Q: What does DFT (PBE) give for rhombohedral Zn2SiO4 in R-3?
A: The ΔEf is -2.03 eV per atom.
Measurements on it find a formation enthalpy of -1645 kJ/mol, or -2.4352 eV/atom (willemite, 298 K).

Task: estimate the BEEF-vdW result for chalcopyrite ZnSiP2.
Answer: elastic constant C33 132 GPa, elastic constant C44 70.6 GPa and elastic constant C66 68.5 GPa

Q: What does revPBE+D3 give for monoclinic BaTe4O9 in C2/c?
A: The theoretical direct band gap is 3.15 eV.

Task: estimate the vdW-DF3-opt2 result for γ-CuTi-type AgZr.
Answer: ΔEf -0.15 eV per atom

Q: What does PBE0 give for rhombohedral CrF3 in R-3c?
A: The theoretical band gap Eg is 6.02 eV.

Task: estimate the hybrid DFT (HSE06) result for NiAs-type MnAs.
Answer: lattice parameter a 3.807 Å and c 5.949 Å
Measurements on it find a = 3.72, c = 5.7 Å (NiAs type, composition may deviate from nominal).

Task: estimate the MS2 result for half-Heusler PtYSb.
Answer: lattice parameter a 6.548 Å
When it is measured, a = 6.538 Å (polycrystal, powder X-ray diffraction at room temperature).

Q: What does AM05 give for delta-NaAsSe2?
A: The theoretical direct band gap is 1.25 eV.
In experiments on NaAsSe2 (gamma, monoclinic Pc), the band gap is 1.87 eV (powder, 300 K, diffuse reflectance).

Task: estimate the B3LYP result for Cu3Au-type Pt3Sc.
Answer: volume per atom 16.4 A^3/atom
Experimentally, Pt3Sc (Pm-3m) has a volume of 15.45 Å³/atom (diffraction).

Task: estimate the DFT (PBEsol) result for orthorhombic Sn3CdCs2Se8 in P212121.
Answer: volume per atom 33.0 A^3/atom
As measured, it has a volume of 33.44 Å³/atom (293 K, diffraction).

Task: estimate the revPBE result for tetragonal gamma-AlLiO2.
Answer: ΔEf -2.59 eV per atom
In experiments on AlLiO2 (P41212), the formation enthalpy is -1190 kJ/mol (298 K, Kubaschewski's thermochemical tables).

Task: estimate the r2SCANh result for minium (Pb3O4).
Answer: volume per atom 18.6 A^3/atom
Experimentally, it has a volume of 18.20 Å³/atom (293 K, diffraction).

Q: What does CAM-B3LYP give for wurtzite-stannite CdLi2GeS4 (on the r2SCAN structure)?
A: The theoretical band gap Eg is 6.20 eV.
As measured, CdLi2GeS4 (Pmn21) has an optical gap of 3.1 eV (diffuse-reflectance spectroscopy).

Task: estimate the rev-vdW-DF2 result for WTe2 in Pmn21.
Answer: total magnetic moment per atom 0.00 μB per atom

Task: estimate the DFT (PBE) result for monoclinic SnZnLi2Se4 in Pc.
Answer: ΔEf -0.82 eV per atom

Q: What does r2SCAN0 give for rock-salt CaTe in Fm-3m?
A: The isotropic modulus of rigidity is 27.1 GPa, the isotropic Young's modulus is 66.5 GPa, the Poisson's ratio (polycrystalline average) is 0.226, the elastic constant C11 is 91.4 GPa, the elastic constant C12 is 15.1 GPa and the elastic constant C13 is 15.1 GPa.